MgS$_6$Zn$_5$ (space group P3m1, no. 156) | PET-OMat-S (machine-learned potential) | volume 20.7 Å^3/atom
tetragonal yttrium dicarbide (space group I4/mmm, no. 139), +2% uniaxial strain along [110] | PBEsol | volume 13.7 Å^3/atom; vs experiment: unstrained YC2 (I4/mmm): volume = 13.95 Å³/atom (diffraction)